{"formula": "intermetallic TiMo", "sg": "Cmmm", "xc": "DFT (r2SCAN)", "density of states within about 0.4 eV of the Fermi level [states/eV per atom]": 1.091}
{"formula": "scandium vanadium silicide ScVSi2", "sg": "Pmn2_1", "xc": "DFT (PBE)", "lattice constant a [Å]": 3.627, "lattice constant b [Å]": 6.760, "lattice constant c [Å]": 5.059, "density [g/cm³]": 4.072, "mean distance to the nearest neighbour [Å]": 2.492, "shortest distance between two atoms [Å]": 2.405}
{"formula": "ordered In0.5GaAl0.5AsN", "sg": "Cm", "xc": "LAK", "calculated band gap [eV]": 0.00}
{"formula": "AuZr2", "sg": "I4/mmm", "case": "(001) surface, 22.8 Å film", "xc": "DFT-LDA", "surface energy [J/m²]": 2.45}
{"formula": "4H-tin disulfide", "case": "phosphorus-on-sulfur substitution (site 1 of 2), sublattice concentration 1/16", "xc": "vdW-DF", "remark": "doubtful: it includes the strain energy of another functional's geometry", "substitution energy [eV]": 2.29}
{"formula": "CrB-type vanadium monoboride", "sg": "Cmcm", "measured": "volume 9.43 Å³/atom (diffraction)", "xc": "MACE-MPA-0 (machine-learned potential)", "volume [Å³ per atom]": 9.2}
{"formula": "vanadium cobalt nickel silicide V2CoNiSi2", "sg": "P-4m2", "xc": "DFT (r2SCAN)", "largest spin moment on one atom [μB]": 0.529}
{"formula": "barium titanium manganese oxide Ba2TiMnO6", "sg": "Fm-3m", "case": "neutral vacancy on the barium sublattice, supercell of 30 atoms", "xc": "DFT (PBEsol)", "remark": "not the ground state", "calculated widest gap near the Fermi level [eV]": 0.450, "calculated gap between filled and empty levels [eV]": 0.000}
{"formula": "rock-salt strontium selenide(1 1 0) slab", "sg": "Fm-3m", "case": "11.0 Å thick film", "xc": "PET-OMat-S (machine-learned potential)", "surface energy [J/m²]": 0.71}
{"formula": "ruthenium(IV) oxide(1 0 0) slab", "sg": "P4_2/mnm", "case": "11.2 Å thick film", "xc": "WC", "density of states within about 0.2 eV of the Fermi level [states/eV per atom]": 0.581}
{"formula": "ordered In0.5Ga0.5AlO3", "sg": "Cm", "xc": "MACE-MPA-0 (machine-learned potential)", "volume [Å³ per atom]": 11.2}
{"formula": "α-quartz silica(0001) slab", "case": "5.5 Å thick film", "measured": "SiO2 (amorphous): ionisation energy 9.4 eV", "xc": "DFT (PBE)", "ionization potential [eV]": 8.42}
{"formula": "gallium aluminum phosphide GaAl2P3", "sg": "I-4m2", "case": "(1 0 0) surface, 3.9 Å thick film", "xc": "DFT-LDA", "ionization potential [eV]": 5.94}
{"formula": "BSbO4", "sg": "I-4", "case": "neutral vacancy on the antimony sublattice, supercell of 24 atoms", "xc": "r2SCAN+D4", "calculated widest gap near the Fermi level [eV]": 1.097, "calculated gap between filled and empty levels [eV]": 0.030}
{"formula": "intermetallic Cu3Pt", "sg": "Pm-3m", "case": "silver-on-copper substitution, sublattice concentration 1/24", "xc": "DFT (PBEsol)", "density of states within about 0.4 eV of the Fermi level [states/eV per atom]": 0.399}
{"formula": "lanthanum nickel silicide LaNi2Si", "sg": "R-3m", "case": "neutral vacancy on the lanthanum sublattice, 32-atom supercell, elemental reference states", "xc": "DFT (PBEsol)", "defect formation energy [eV]": 3.68}
{"formula": "LaScAl2O6", "sg": "Imm2", "case": "Sn substituting for Al, 1 in 8", "xc": "DFT (PBEsol)", "remark": "doubtful: the cell isn't fully relaxed", "net spin moment of the cell [μB]": 0.293, "largest spin moment on one atom [μB]": 0.131}
{"formula": "ordered KCd0.5Zn0.5Bi(11-20) slab", "sg": "P-6m2", "case": "4.8 Å thick film", "xc": "hybrid DFT (HSE06)", "calculated smallest direct gap [eV]": 1.502}
{"formula": "copper indium aluminum oxide Cu3In2AlO6", "sg": "C2/m", "case": "neutral vacancy on the copper sublattice (4-fold site), supercell of 36 atoms", "xc": "DFT (PBEsol)", "remark": "doubtful", "calculated widest gap near the Fermi level [eV]": 0.827}
{"formula": "ordered GeSe0.5S0.5", "sg": "Pm", "xc": "rev-vdW-DF2", "volume [Å³ per atom]": 22.1}
{"formula": "zirconium nitride", "sg": "P6_3/mmc", "case": "hafnium-on-zirconium substitution, with 25% hafnium", "xc": "DFT (r2SCAN)", "remark": "doubtful", "change in volume per atom [%]": -1.178}
{"formula": "PdTe2", "sg": "C2/m", "measured": "PdTe2 (C6, P-3m1): band gap 0 eV (a metal, no gap)", "xc": "LAK", "calculated band gap [eV]": 0.00}
{"formula": "PbCaH4", "sg": "Pmn21", "case": "(100) surface, 9.0 Å film", "xc": "PET-OMAD-S (machine-learned potential)", "surface energy [J/m²]": 0.32}
{"formula": "Mg3AsBi", "sg": "Pmm2", "xc": "SevenNet-0 (machine-learned potential)", "volume [Å³ per atom]": 27.7}